DFT-r2SCAN gives Zn6S2Te3Se (space group P1, triclinic) a cell volume per atom of 24.3 Å3/atom.
optPBE-vdW predicts that Mo4RuPt2Ni (space group Amm2, orthorhombic) has a cell volume per atom of 14.9 Å3/atom.
DFT-PBEsol gives LaIn2ScO6 (space group P1, triclinic) a cell volume per atom of 13.8 Å3/atom.
DFT-PBEsol predicts that KInAu2I4 (space group I222) has a cell volume per atom of 36.0 Å3/atom.
DFT-r2SCAN gives MgBeCd4Zn2Te8 (space group Cm, monoclinic) a cell volume per atom of 31.7 Å3/atom.
DFT-r2SCAN predicts that CaGa4 (space group I4/mmm, tetragonal) has a cell volume per atom of 19.9 Å3/atom.
DFT-PBEsol predicts that BaSrTiMnSe6 (space group P3m1) has a cell volume per atom of 23.8 Å3/atom.
DFT-PBEsol predicts that Ru6TaMo5Ni4 (space group Fmm2, orthorhombic) has a cell volume per atom of 13.5 Å3/atom.
DFT-HSE06 gives beta-SrHN (remark: doubtful: it relaxed to a cell whose proportions differ from the given one's by over 8%) a cell volume per atom of 14.5 Å3/atom.
DFT-PBEsol gives In4PAsSb2 (space group P3m1) a cell volume per atom of 30.6 Å3/atom.
DFT-r2SCAN predicts that MoPd3Se8 (space group R-3) (remark: doubtful: a missing or small moment may come from starting with too little spin, or none) has a cell volume per atom of 19.9 Å3/atom.
DFT-r2SCAN predicts that potassium hexafluoroplatinate(V) (space group R-3m, rhombohedral) has a cell volume per atom of 14.8 Å3/atom.
DFT-r2SCAN gives V3Cr (space group C2/m, monoclinic) a cell volume per atom of 12.7 Å3/atom.
LAK gives ScNiCuSn (space group F-43m, cubic) a cell volume per atom of 16.2 Å3/atom.
DFT-r2SCAN predicts that TiPtAuCu (space group I-4m2, tetragonal) has a cell volume per atom of 14.8 Å3/atom.
SevenNet-0 (machine-learned potential) predicts that Zn4SiGeO8 (space group I-4) has a cell volume per atom of 12.2 Å3/atom.
DFT-PBEsol predicts that Cs4RuO4 (space group C2/m) has a cell volume per atom of 23.7 Å3/atom.
DFT-PBEsol predicts that Rb3TaS2Se2 (space group Fmm2, orthorhombic) has a cell volume per atom of 33.4 Å3/atom.
When In (I4/mmm) is measured, the volume is 26.14 Å³/atom (diffraction). DFT-r2SCAN predicts that hcp In (space group P63/mmc) has a cell volume per atom of 26.4 Å3/atom.
r2SCAN+rVV10 gives FeNiTe (space group P-3m1, trigonal) a cell volume per atom of 17.8 Å3/atom.
HSE06+D3 gives HfZrTiSe6 (space group Cm, monoclinic) a cell volume per atom of 24.6 Å3/atom.
Measurements on ZnIn2Se4 (I-4) find a volume of 26.60 Å³/atom (diffraction). DFT-HSE06 predicts that zinc indium selenide (space group P-42m, tetragonal) has a cell volume per atom of 27.6 Å3/atom.
DFT-r2SCAN gives TaMo3 (space group Immm) a cell volume per atom of 16.1 Å3/atom.
PET-OMAD-S (machine-learned potential) gives Ca2GaGeAs (space group P21/m, monoclinic) a cell volume per atom of 25.1 Å3/atom.
PET-OMat-S (machine-learned potential) predicts that Rh2Ni3 (space group R-3m, rhombohedral) has a cell volume per atom of 12.4 Å3/atom.
PET-OMAD-S (machine-learned potential) predicts that HgMgTe2 (space group R3m, rhombohedral) has a cell volume per atom of 33.9 Å3/atom.
DFT-r2SCAN gives Zn2ZrSn3O10 (space group Cm, monoclinic) a cell volume per atom of 13.2 Å3/atom.
DFT-PBEsol gives Nb4WMo (space group P2/m, monoclinic) a cell volume per atom of 16.7 Å3/atom.
DFT-HSE06 gives Al2PSb (space group Pmc21, orthorhombic) a cell volume per atom of 24.5 Å3/atom.
PET-MAD-S 1.6 (machine-learned potential) predicts that BeZnS2 (space group Cm) has a cell volume per atom of 17.0 Å3/atom.
PET-OMat-S (machine-learned potential) predicts that 2H-gallium antimonide has a cell volume per atom of 30.0 Å3/atom.
DFT-PBEsol gives In8GaSn6 (space group R-3, rhombohedral) a cell volume per atom of 26.0 Å3/atom.